We ran DFT-r2SCAN on AlB2-type TiB2 in P6/mmm, no. 191 and found that its a is 3.027 Å and its unit-cell edge length c is 3.228 Å. Experimentally, it has a = 3.028, c = 3.228 Å.
When the point defect Cs_Rb in CsCl-type RbH (1 in 16) is calculated with DFT-r2SCAN, the a is 3.589 Å, the doped-site bond distance d_avg, averaged over the 8 nearest neighbours is 3.168 Å and the ΔV_atom/V_atom is 1.517 %.
We ran DFT-r2SCAN on the point defect N_O (site 4 of 8) in monoclinic Ca3LaTi4O12 in Pm, no. 6 (1 in 24) and found that its a is 5.423 Å, its b lattice parameter is 7.731 Å, its unit-cell edge length c is 5.471 Å, its doped-site bond distance d_avg, averaged over the 2 nearest neighbours is 1.933 Å and its ΔV_atom/V_atom is 0.027 %.
When Mo substituting for Ru in RuO2 in P42/mnm (1 in 8) is calculated with DFT-r2SCAN, the a is 4.527 Å, the unit-cell edge length c is 3.081 Å, the doped-site bond distance d_avg, averaged over the 6 nearest neighbours is 1.936 Å and the ΔV_atom/V_atom is 1.272 %.
When tetragonal ordered Hf0.8Zr0.2Co in P4/mmm, no. 123 is calculated with DFT-r2SCAN, the a is 3.176 Å, the unit-cell edge length c is 15.91 Å, the density is 11.38 g/cm^3, the average nearest-neighbor distance is 2.745 Å and the shortest interatomic distance is 2.735 Å.
We ran DFT-HSE06 on monoclinic RbAgO2 in C2/c, no. 15 and found that its a is 7.008 Å, its b lattice parameter is 9.256 Å and its unit-cell edge length c is 5.808 Å.
When orthorhombic TaIrSi in Pnma, no. 62 is calculated with DFT-r2SCAN, the a is 6.399 Å, the b lattice parameter is 3.781 Å and the unit-cell edge length c is 7.275 Å. Experimentally, TaIrSi (Pnma) has a = 6.381, b = 3.787, c = 7.268 Å (diffraction, on the paper's own axes).
When TaZn2 in P63/mmc is calculated with DFT-r2SCAN, the a is 5.007 Å and the unit-cell edge length c is 8.038 Å. As measured, TaZn2 (P63/mmc) has a = 5.07, c = 8.21 Å (MgZn2 type (C14)).
We ran DFT-r2SCAN on orthorhombic MgAgO2 in Cmmm, no. 65 and found that its a is 5.553 Å, its b lattice parameter is 11.33 Å, its unit-cell edge length c is 2.993 Å, its density is 5.791 g/cm^3, its average nearest-neighbor distance is 2.061 Å and its Ag–neighbour distance averaged over the 2 closest atoms is 2.066 Å.
We ran DFT-r2SCAN on the point defect Ge_Ga in tetragonal SrIn6Ga2 in P4/mmm, no. 123 (1 in 8) and found that its a is 4.523 Å, its unit-cell edge length c is 11.29 Å, its avg. dopant–NN distance is 2.480 Å and its ΔV_atom/V_atom is 0.412 %.
We ran DFT-r2SCAN on tetragonal TiPt in P4/mmm, no. 123 and found that its a is 2.807 Å, its unit-cell edge length c is 3.873 Å, its density is 13.22 g/cm^3, its average nearest-neighbor distance is 2.773 Å and its shortest interatomic distance is 2.773 Å.
We ran DFT-r2SCAN on trigonal Ta5Nb5C2N3 in P3m1, no. 156 and found that its a is 3.115 Å and its unit-cell edge length c is 24.45 Å.
We ran DFT-r2SCAN on MoW6Al in C2/m and found that its a is 7.729 Å, its b lattice parameter is 4.468 Å, its unit-cell edge length c is 7.717 Å, its density is 16.21 g/cm^3, its average nearest-neighbor distance is 2.703 Å and its Mo–neighbour distance averaged over the 8 closest atoms is 2.711 Å.
When the point defect Hf_Ti in rhombohedral Zr3TiN in R-3m, no. 166 (1 in 7) is calculated with DFT-r2SCAN, the a is 6.368 Å, the unit-cell edge length c is 7.803 Å, the doped-site bond distance d_avg, averaged over the 12 nearest neighbours is 3.206 Å and the ΔV_atom/V_atom is 0.511 %.
When the point defect Ga_Al (next to 11 Mo and 1 Nb) in orthorhombic NbMo11Al4 in Amm2, no. 38 (1 in 8) is calculated with DFT-r2SCAN, the a is 4.965 Å, the b lattice parameter is 9.924 Å, the unit-cell edge length c is 9.923 Å, the doped-site bond distance d_avg, averaged over the 12 nearest neighbours is 2.775 Å and the ΔV_atom/V_atom is -0.094 %.
We ran r2SCAN+rVV10 on monoclinic ordered Sn0.5Ge0.5Se0.5Te0.5 in Pm, no. 6 and found that its a is 4.724 Å, its b lattice parameter is 4.103 Å, its unit-cell edge length c is 11.54 Å, its density is 5.910 g/cm^3, its average nearest-neighbor distance is 2.701 Å and its cell angle beta (conventional cell) is 90.55 °.